Calculated properties

At the PBEsol level, Li2PdO2 (Immm, orthorhombic) shows an atomic volume of 10.3 A^3/atom. In the lab, it shows a volume of 10.41 Å³/atom (diffraction).
According to PET-MAD-S 1.6 (machine-learned potential), LiPb (P4/mmm, tetragonal) has an atomic volume of 22.3 A^3/atom. In experiments on LiPb (R-3m), the volume is 22.21 Å³/atom (diffraction).
At the MACE-MPA-0 (machine-learned potential) level, TiTaRu2 (P4/mmm, tetragonal) shows an atomic volume of 15.2 A^3/atom.
At the PET-OMat-S (machine-learned potential) level, Fe2Co2Pd3Ni (P2/m, monoclinic) (-0.8% (001) biaxial strain) shows an atomic volume of 12.8 A^3/atom.
At the MACE-MPA-0 (machine-learned potential) level, LiInS2 (P3m1) shows an atomic volume of 23.7 A^3/atom. As measured, LiInS2 (Pna21) has a volume of 22.43 Å³/atom (diffraction).
According to PBE, HfNb2TiC4 (C2/m, monoclinic) (+1.2% (001) biaxial strain) has an atomic volume of 11.6 A^3/atom.
According to PBEsol, BaLiTeF (P4/nmm, tetragonal) (-1.6% (110) biaxial strain) has an atomic volume of 23.5 A^3/atom.
At the SCAN level, WMoO6 (Cmm2) (started as Cmm2 (form 1)) shows an atomic volume of 14.0 A^3/atom.
According to PBE, Si2CGe (P3m1, trigonal) (-0.8% (11-20) biaxial strain) has an atomic volume of 15.3 A^3/atom.
At the PBEsol level, La2AgInSb4 (P-4m2, tetragonal) (under 1.5 GPa pressure) shows an atomic volume of 26.3 A^3/atom.
At the PET-MAD-S 1.6+D3(BJ) (machine-learned potential) level, ZnS (zinc(II) sulfide) (P6_3/mmc, hexagonal) (starting from the P63/mmc structure) shows an atomic volume of 22.0 A^3/atom. As measured, ZnS (16-layer polytype, P63mc) has a volume of 19.78 Å³/atom (diffraction).
According to PBE, ε-Ag3Sn (Pmmn) (+1.6% biaxial strain in the (010) plane) has an atomic volume of 19.7 A^3/atom. Experiment gives unstrained Ag3Sn (Pmmn) a volume of 18.49 Å³/atom (diffraction).
At the PBE+U level, Cs2Mn2Pb2O7 (P-3m1) shows an atomic volume of 21.5 A^3/atom.
At the rigid-ion Morse (force field) level, Mg5ZnO6 (C2/m) (-3.6% uniaxial strain along [100]) shows an atomic volume of 9.3 A^3/atom.
At the PBEsol level, SnSi6Ge7 (C2, monoclinic) shows an atomic volume of 22.1 A^3/atom.
According to LDA, Al3As2Sb (P3m1) (+0.5% biaxial strain in the (0001) plane) has an atomic volume of 24.5 A^3/atom.